Computed values

| formula | space group | system | theory | remark | volume [Å³/atom] | expt. |
|---|---|---|---|---|---|---|
| CaLi$_2$I$_4$ | Cmmm, No. 65 | - | PET-OMAD-S+D3(BJ) (machine-learned potential) | - | 28.9 | - |
| cubic perovskite BaSiO$_3$ | - | - | LDA | - | 10.5 | - |
| PdSi | Cmcm, No. 63 | - | PET-MAD-S 1.6 (machine-learned potential) | - | 15.9 | PdSi (Pnma): volume = 14.51 Å³/atom (diffraction) |
| Ru2CoPtNi2Al6 | I4mm | - | PBEsol | - | 12.6 | - |
| ScCuS2 | R-3m | - | r2SCAN | - | 21.7 | ScCuS2 (P3m1): volume = 18.40 Å³/atom (diffraction) |
| Cr$_3$Si | Fm$\bar{3}$m, No. 225 | -1.6% uniaxial strain along [001] | r2SCAN-L | doubtful | 11.6 | unstrained Cr3Si (Pm-3n): volume = 11.81 Å³/atom (diffraction) |
| GaLiC | F$\bar{4}$3m, No. 216 | - | PBEsol | doubtful: two programs disagree under PBEsol | 10.0 | - |
| BiY$_6$O$_{12}$ | R$\bar{3}$, No. 148 | - | PBEsol | - | 13.7 | - |
| WV$_6$Si | Pm$\bar{3}$, No. 200 | - | HSE06 | - | 13.3 | - |
| Ga$_2$AgZr | P4/mmm, No. 123 | - | MACE-MPA-0 (machine-learned potential) | - | 18.0 | - |
| AlGa$_2$P$_2$As | P$\bar{3}$m1, No. 164 | at 6 GPa | LDA | - | 16.0 | - |
| Hf3S2SeTe3 | R3 | -3% biaxial strain in the (0001) plane | r2SCAN+D3(BJ) | - | 25.9 | - |
| AuSrGe$_3$ | I4mm, No. 107 | - | SOGGA | - | 20.9 | - |
| Al$_3$InAsSb$_3$ | P3m1, No. 156 | - | r2SCAN | - | 29.1 | - |
| AlN | P4$_2$/mnm, No. 136 | -1% biaxial strain in the (110) plane | LDA | - | 10.4 | unstrained AlN (P63mc): volume = 10.43 Å³/atom (diffraction) |
| Ti$_2$Sr$_3$GeO$_9$ | P$\bar{3}$m1, No. 164 | - | PBEsol | - | 11.5 | - |
| InCu$_2$Ta | Fm$\bar{3}$m, No. 225 | - | PBEsol | - | 15.0 | - |
| ZnMoPt6 | P4/mmm | - | SOGGA | - | 14.6 | - |
| Nb$_2$SSe$_3$ | P3m1, No. 156 | - | BEEF-vdW | - | 22.7 | - |
| paramontroseite VO$_2$ | - | +1.2% biaxial strain in the (010) plane | HSE06 | - | 11.0 | unstrained VO2 (Pnma): volume = 11.21 Å³/atom (diffraction) |
| Ga2ZnGeN4 | I-4 | - | LDA | - | 11.1 | - |
| 1T-HfSe$_2$ | - | at 3 GPa | PET-MAD-S 1.6+D3(BJ) (machine-learned potential) | - | 23.3 | - |
| Al$_2$Ga$_2$NSb$_3$ | Cm, No. 8 | - | r2SCAN | - | 23.4 | - |
| cubic SrF2 | Fm-3m | - | AFQMC | - | 16.2 | volume = 15.54 Å³/atom (diffraction) |
| Hg$_3$PbS$_2$Te$_2$ | Amm2, No. 38 | - | HSE06 | - | 31.1 | - |
| Ti3MoIn2 | P4/mmm | - | PET-MAD-S 1.6 (machine-learned potential) | - | 18.0 | - |
| BaO | P6$_3$/m, No. 176 | - | rigid-ion Morse (force field) | - | 35.1 | - |
| TiSiC$_2$ | P$\bar{4}$m2, No. 115 | - | PBEsol | - | 11.6 | - |
| TiAs$_2$O$_6$F$_2$ | P$\bar{3}$, No. 147 | - | HSE06+D3 | - | 14.3 | - |
| TaMo$_2$TiSi$_4$ | Pmm2, No. 25 | -3% uniaxial strain along [010] | PBEsol | - | 14.6 | - |
| SnTi$_5$ | Cmmm, No. 65 | - | PBEsol | - | 17.2 | - |
| ZnCdSi$_2$SbP$_3$ | P1, No. 1 | at 6 GPa | r2SCAN | - | 20.6 | - |